DFT results

ScRh4In3 (R-3m)
functional: MACE-MPA-0 (machine-learned potential)
cell volume per atom: 17 Å3/atom

HfAg (P4/nmm), under +2.25% shear between [100] and [001]
functional: PBEsol
average DOS within approximately ±0.2 eV of the Fermi level: 0.523 states/eV per atom
average Fermi velocity: 4.971 10⁵ m/s
E_strained − E_unstrained: 2.555 meV/atom
σ_shear: 1.923 GPa

WSe2 (P-6m2), under 1 GPa pressure
functional: MS-PBEl
hole effective mass mh* harmonically averaged over directions: 0.936 m₀
experiment: WSe2 (2H (Bernal-stacked) bilayer, P63/mmc): hole mass 0.38 m_e (few layers, 2 layers, scanning SET compressibility)

HfSe3 (Cmcm), +1% biaxial strain in the (010) plane, other dimensions held
functional: v2-sregTM
calculated direct band gap: 0.733 eV

AlGaN2 (P3m1), -1.2% uniaxial strain along [11-20]
functional: HSE06
calculated direct band gap: 3.774 eV
hole effective mass mh* harmonically averaged over directions: 0.663 m₀

SrPt2AlGe (P4/nmm)
functional: r2SCAN+SOC
E_f: -0.9 eV/atom

CoCuP (F-43m), at the lattice parameters of CoCuAs
functional: PET-OMat-S (machine-learned potential)
isotropic shear modulus μ (Hill approximation): 38.67 GPa
Young's modulus E in the Hill approximation: 97.38 GPa
C11: 110.8 GPa
C12: 45.63 GPa
C44: 43.37 GPa
νH: 0.259

CoPdAu2In (P3m1)
functional: r²SCAN
remark: doubtful: it includes the strain energy of another functional's geometry
E_f: -0.1 eV/atom

Cs3BiAs6Se12 (P-3)
functional: HSE06
cell volume per atom: 35 Å3/atom

CCl2F3I (Cmce), -2.4% uniaxial strain along [001]
functional: r2SCAN+D3(BJ)
remark: doubtful
me*: 4.40 m₀

AgIn5 (Cmmm), +0.8% biaxial strain in the (100) plane
functional: r²SCAN
maximum first-shell Ag–neighbour separation r_max: 3.237 Å
lattice strain perpendicular to the (100) planes: -0.745 %

RbMg4Bi3 (P4/mmm)
functional: SevenNet-l3i5 (machine-learned potential)
remark: without LO-TO splitting
top zone-centre optical mode: 200 1/cm

Ga2B2N3As (R3m)
functional: HSE06
calculated band-gap energy: 0.6 eV

Ga3AlBSb5 (R3m)
functional: PBEsol
E_f: 0.1 eV/atom

TaCoNiGa (P42/mmc)
functional: PBEsol
calculated band-gap energy: 0.0 eV

TiCr2Pd9 (P4/mmm)
functional: r²SCAN
net magnetic moment μ: 0.5 Bohr magnetons per atom